Compound; Symmetry; Case; Theory; Remark; Result; experimental value
GeLaLiP2; Pmmm; -; GGA-PBEsol; -; energy of formation -0.8 eV/atom; -
CoCuMo2; P3m1; -; GGA-PBEsol; -; energy of formation 0.3 eV/atom; -
Sc5InN6; Cmmm; -2% biaxial strain in the (001) plane; MACE-MPA-0 (machine-learned potential); -; "energy relative to the unstrained cell 12.95 meV/atom; mean in-plane stress, positive in tension -9.380 GPa"; -
HfS2; -; 2D form, both in-plane lattice constants changed by +1.5%; GGA-PBE; -; lowest optical phonon at the zone centre (negative if imaginary) 137.8 cm⁻¹; -
ordered WSe1.5Te0.5; -; 2D form, uniaxial strain εyy = +2.25%, y in-plane and ⊥ shortest lattice vector; PBE0@PBE; -; calculated band gap 2.4 eV; -
AgAuCd2Bi2; R3m; +1% biaxial strain in the (0001) plane; SevenNet-l3i5 (machine-learned potential); -; "energy relative to the unstrained cell 0.507 meV/atom; mean in-plane stress, positive in tension 0.308 GPa"; -
ordered Ba0.5Sr0.5TiO3; P4/mmm; -; rigid-ion Morse (force field); -; lowest optical phonon at the zone centre (negative if imaginary) 117.5 cm⁻¹; -
CMo2NTi2; Pm; -; MACE-MPA-0 (machine-learned potential); without LO-TO splitting; top optical phonon 560 cm-1; -
PdTe2; -; 2D form, both in-plane lattice constants changed by +2%; r²SCAN; -; ionization energy 5.4 eV; -
Ag2C4N4S4Zn; C2/c; uniaxial strain ε = +0.75% along [100]; GGA-PBEsol; doubtful; hole mass (harmonic mean over directions) 3.362 m_e; -
Sb2Te3; R-3m; +4.5% uniaxial strain along [11-20]; PET-OMat-S+D3(BJ) (machine-learned potential); without LO-TO splitting; top optical phonon 158 cm-1; unstrained Sb2Te3 (rhombohedral, R-3m): highest zone-centre phonon = 165 cm⁻¹ (Raman spectroscopy)
ordered Si0.5Sn0.5; R3m; biaxial ε∥ = -1%, (0001) plane; SCAN; -; hole mass (harmonic mean over directions) 0.135 m_e; -
Si2TiW; Pmm2; -; PET-MAD-S 1.6 (machine-learned potential); -; energy of formation -0.2 eV/atom; -
FeCoB2; P21/m; +2.4% biaxial strain in the (010) plane, other dimensions held; GGA-PBEsol; doubtful; energy relative to the unstrained cell 17.63 meV/atom; -
BaO3Ti; Amm2; uniaxial strain ε = +3% along [100]; GGA-PBE; without LO-TO splitting; top optical phonon 523 cm-1; unstrained BaO3Ti (Amm2): highest zone-centre phonon = 532 cm⁻¹ (Raman scattering)
Ge3Si2Sn; P3m1; -; SevenNet-l3i5 (machine-learned potential); -; lowest optical phonon at the zone centre (negative if imaginary) 53.27 cm⁻¹; -
B2 WMo; Pm-3m; -; GGA-PBE; -; "density 14.54 g/cm³; mean distance to the nearest neighbour 2.748 Å; lattice constant a 3.173 Å; mean distance from the Mo site to its 12 nearest neighbours 2.890 Å"; -
C3GeSn4; P-43m; -; MACE-MPA-0 (machine-learned potential); -; "Vickers hardness (empirical estimate) 5.775 GPa; longitudinal speed of sound in a polycrystal 4.920 km/s; transverse speed of sound in a polycrystal 2.462 km/s; elastic Debye temperature 307.1 K"; -
Ge2Ni3Zn3; Pm; -; PET-OMat-S (machine-learned potential); -; bulk modulus 120 GPa; -
ordered In0.5Ga0.5As; P3m1; -; GGA-PBEsol; -; energy of formation -0.2 eV/atom; -
PtS7SeSn3; R3m; -; GGA-PBEsol; doubtful; "mean electronic relative permittivity 8.309; long-wavelength refractive index (mean over directions) 2.882"; -
ordered Hg0.5Zn0.5S0.5Se0.5; R3m; -; GGA-PBE; doubtful; "elastic constant C44 17.93 GPa; Poisson's ratio (Hill average) 0.339; longitudinal speed of sound in a polycrystal 3.510 km/s; transverse speed of sound in a polycrystal 1.734 km/s; elastic Debye temperature 198.0 K"; -
ferroelectric orthorhombic HfO2; -; -; DFT-LDA; -; volume 11 Å³/atom; HfO2 (P21/c): volume = 11.53 Å³/atom (diffraction)
C5MoTa3V; R3m; biaxial ε∥ = +0.5%, (11-20) plane; GGA-PBE; -; "lattice constant a 3.127 Å; lattice constant c 38.13 Å; density 11.61 g/cm³; mean distance to the nearest neighbour 2.193 Å; shortest distance from Mo to its first shell of neighbours 2.197 Å; longest distance from Mo to its first shell of neighbours 2.209 Å"; -
ZrNiGe2; Immm; -; PET-OMat-S (machine-learned potential); -; energy of formation -0.3 eV/atom; -
ordered GaSb0.25As0.75; P-43m; uniaxial strain ε = -3% along [110]; PET-OMAD-S (machine-learned potential); -; volume 24 Å³/atom; -
O12Si3Sn2Zr; P1; -; GGA-PBEsol; -; volume 15 Å³/atom; -
AuHf2; I4/mmm; +1.5% biaxial (001) strain at constant perpendicular cell length; GGA-PBE; -; "density of states within about 0.2 eV of the Fermi level 0.388 states/eV per atom; mean Fermi velocity 4.540 10⁵ m/s; energy relative to the unstrained cell 7.884 meV/atom; mean in-plane stress, positive in tension 4.120 GPa"; -
AlLaO3; P3m1; -; GGA-PBEsol; -; volume 13 Å³/atom; AlLaO3 (Pm-3m): volume = 11.11 Å³/atom (diffraction)
rock-salt VN; Fm-3m; -; r²SCAN+rVV10; -; volume 9 Å³/atom; volume = 8.77 Å³/atom (diffraction)
HfN2Ta; P-6m2; in the HfWN2 lattice; GGA-PBE; -; "density of states within about 0.2 eV of the Fermi level 0.465 states/eV per atom; mean Fermi velocity 3.766 10⁵ m/s"; -
Sr4HgCdGe2; R-3m; -; PET-MAD-S 1.6 (machine-learned potential); -; elastic constant C44 24.19 GPa; -